Compound & Symmetry & Case & experiment & Method & Remark & Result \\
\hline
hexagonal LiSrP & P-6m2 & - & - & PET-OMat-S (machine-learned potential) & - & κl,avg (300 K) 3.043 W/mK; κ_lat ⊥ c at 300 K 2.930 W/mK; κL,c(300 K) 3.269 W/mK; mean κ_lat of the monoisotopic crystal at T = 300 K 3.054 W/mK \\
Y4Hf3ZrSb4 & C2/m & - & - & r2SCAN+SOC & doubtful: it includes the strain energy of another functional's geometry & ΔHf -0.87 eV/atom \\
InGaS3 & Cmc21 & -2% uniaxial strain along [100] & unstrained InGaS3 (P61): band gap 2.73 eV (imaging spectroscopic ellipsometry) & PBE0-1/3 & - & calculated lowest direct bandgap 4.277 eV \\
trigonal SnGe8Si3 & P3m1 & - & - & DFT (r2SCAN) & - & ΔHf 0.06 eV/atom \\
cubic Ba2MgCrO6 & Fm-3m & - & - & M06-SX & - & calculated E_gap 1.89 eV \\
triclinic MgZnCdO3 & P1 & - & - & DFT (r2SCAN) & without LO-TO splitting & ω_max(Γ) 551 1/cm \\
Ti3N4 & R-3m & on the lattice of Zr3N4 & unstrained Ti3N4 (phase not stated): optical gap 0.93 eV & BEEF-vdW & - & calculated E_gap 0.00 eV \\
Ta3Li2 & I4/mmm & - & - & HISS & - & volume per atom 17.5 A^3/atom \\
tetragonal RbCdPO4 & I-4 & - & - & MACE-MPA-0+D3(BJ) (machine-learned potential) & without LO-TO splitting & ω_max(Γ) 970 1/cm \\
trigonal RbPbSbCl6 & P312 & - & - & PET-OMat-S (machine-learned potential) & - & bulk modulus B 11 GPa \\
PbO2 & C2/m & - & - & DFT (LDA) & - & electronic DOS in a window of about ±0.4 eV centered on the Fermi energy 0.348 states/eV per atom \\
monoclinic CsRbK2Au2Sb2 & Pm & - & - & DFT (r2SCAN) & - & ε(0) 12.0 \\
rhombohedral Sr3TaVO8 & R3m & - & - & DFT (r2SCAN) & - & volume per atom 14.9 A^3/atom \\
tetragonal CdSb2 & I4122 & (110) plane strained biaxially by +0.75% & - & DFT (PBEsol) & - & electronic DOS in a window of about ±0.2 eV centered on the Fermi energy 0.143 states/eV per atom; strain energy 0.861 meV/atom; average in-plane normal stress (+ tensile, − compressive) 0.575 GPa \\
TiSi3C4 & Amm2 & - & - & hybrid DFT (HSE06) & - & calculated E_gap 2.38 eV \\
Lu4N2TeSSe & Cm & - & - & vdW-DF-C09 & doubtful: it includes the strain energy of another functional's geometry & ΔHf -1.92 eV/atom \\